Computed values

| Crystal | Symmetry | Case | observed | Functional | Remark | Result |
|---|---|---|---|---|---|---|
| YGaAlN3 | P21 | +2.4% uniaxial strain along [010], other dimensions held | - | DFT-PBE | - | mean electron effective mass 0.98 electron masses |
| L12 Fe3Ni | - | - | - | revTPSS | doubtful | mean Fermi velocity 2.647 10⁵ m/s |
| Mn3IrC | P-4m2, #115 | on the lattice of Mn3IrN | - | DFT (r2SCAN) | - | density of states within about 0.4 eV of the Fermi level 0.501 states/eV per atom; largest spin moment on one atom 3.109 μB |
| Ba2ZrTiO6 | Fm-3m, #225 | - | - | DFT-PBEsol | - | volume 13.6 Å³ per atom |
| MnFeCo2 | P4/mmm, #123 | - | - | DFT-PBE | - | volume 11.7 Å³ per atom |
| KCdSb | P4/nmm, #129 | - | - | DFT-PBEsol | - | volume 31.1 Å³ per atom |
| Mg4Sn3SiP8 | P3m1, #156 | - | - | DFT-PBE | - | shear modulus (Hill average) 21.70 GPa; Young's modulus (Hill average) 57.33 GPa; elastic constant C11 86.70 GPa; elastic constant C12 46.73 GPa; elastic constant C13 28.77 GPa; elastic constant C33 98.15 GPa |
| Sc4N3F3 | C2, #5 | +2% uniaxial strain along [100], other dimensions held | - | DFT-PBEsol | - | hole mass (harmonic mean over directions) 2.431 m_e; energy relative to the unstrained cell 2.955 meV/atom; uniaxial stress, positive in tension 4.184 GPa |
| ZrPtS2Te2 | Cm, #8 | - | - | DFT-PBEsol | - | formation energy -0.75 eV per atom |
| hcp silver | - | +2.4% biaxial strain in the (10-10) plane | - | SCC-DFTB (tight binding) | - | lowest optical phonon at the zone centre (negative if imaginary) 36.16 cm⁻¹ |
| D022 TaNi3 | - | - | - | DFT (LDA) | - | density of states within about 0.2 eV of the Fermi level 0.384 states/eV per atom; mean Fermi velocity 4.303 10⁵ m/s |
| Li7BiO6 | R3, #146 | on the lattice of Li7TaO6 | - | hybrid DFT (HSE06) | - | calculated smallest direct gap 4.136 eV |
| Sc2GaN3 | I4/mmm, #139 | - | - | DFT-PBEsol | - | shear modulus (Hill average) 144.6 GPa; Young's modulus (Hill average) 352.8 GPa; elastic constant C11 418.0 GPa; elastic constant C12 69.52 GPa; elastic constant C13 137.3 GPa |
| zinc telluride (ZnTe) | P6422, #181 | +2.25% biaxial strain in the (0001) plane | unstrained ZnTe (F-43m): volume = 28.22 Å³/atom (diffraction) | DFT (LDA) | - | volume 25.3 Å³ per atom |
| Na2ZrWCl6 | P-3m1, #164 | - | - | optB88-vdW | - | formation energy -1.38 eV per atom |
| spinel CdCr2Se4 | Fd-3m | - | saturation moment per atom = 0.849 μB (spinel, single crystal, 4.2 K, flux grown) | DFT (r2SCAN) | - | net magnetic moment 0.86 μB per atom |
| HfTiS4 | P2/m, #10 | +1.5% shear strain between [010] and [001] | - | PBE+D3(BJ) | - | energy relative to the unstrained cell 0.841 meV/atom; shear stress 0.908 GPa |
| YLuSe2F2 | R-3m | +0.8% biaxial strain in the (0001) plane | - | DFT-PBEsol | - | mean electron effective mass 0.52 electron masses |
| Ti2Pd3 | Cmcm, #63 | - | volume = 15.33 Å³/atom (diffraction) | DFT-PBEsol | - | volume 15.0 Å³ per atom |
| In3Al2GaSe6 | - | sheet | - | DFT-PBE | doubtful | electron affinity 4.50 eV |
| SnGe6Si | R3m | - | - | WC | - | volume 24.5 Å³ per atom |
| fluorite titanium dioxide | Fm-3m, #225 | - | TiO2 (P42/mnm): volume = 10.39 Å³/atom (diffraction) | DFT-PBE | - | volume 9.4 Å³ per atom |
| bismuth oxyfluoride (BiOF) | R-3m, #166 | -3.6% biaxial strain in the (0001) plane | unstrained BiOF (P4/nmm): band gap = 3.64 eV (optical gap) | HSE06@PBE | - | calculated band gap 4.06 eV |
| InPb2N | P63/mmc, #194 | on the lattice of InSn2N | - | DFT-PBE | doubtful | density of states within about 0.2 eV of the Fermi level 0.359 states/eV per atom |
| Mg5S3Se2 | R3m, #160 | - | - | DFT-PBE | - | mean electron effective mass 0.23 electron masses |
| Ca2ZrSnO6 | P4/mmm, #123 | - | - | vdW-DF-cx | - | mean electron effective mass 0.36 electron masses |
| In2Ga2Se3Te | P3m1, #156 | - | - | r2SCAN+rVV10 | - | calculated smallest direct gap 0.589 eV |
| Cd4Zn2S3Se3 | P3m1, #156 | - | - | PET-OMAD-S (machine-learned potential) | without LO-TO splitting | highest zone-center phonon frequency 316 cm⁻¹ |
| Nb2WMoSe8 | Pmm2 | - | - | r2SCAN+D3(BJ) | - | lattice constant a 3.384 Å; lattice constant b 12.85 Å; lattice constant c 5.858 Å; density 7.152 g/cm³; mean distance to the nearest neighbour 2.544 Å; shortest distance from W to its first shell of neighbours 2.526 Å |
| InGaN2 | P-4m2, #115 | +3% uniaxial strain along [110] | - | PBE+D4 | - | volume 13.5 Å³ per atom |
| trinickel boride (Ni3B) | Pnma, #62 | -2.4% uniaxial strain along [010] | unstrained Ni3B (Pnma): volume = 9.48 Å³/atom (293 K, diffraction) | DFT-PBEsol | - | volume 9.0 Å³ per atom |
| scandium monotelluride (ScTe) | Fm-3m, #225 | - | - | PET-OMAD-S (machine-learned potential) | - | formation energy -1.19 eV per atom |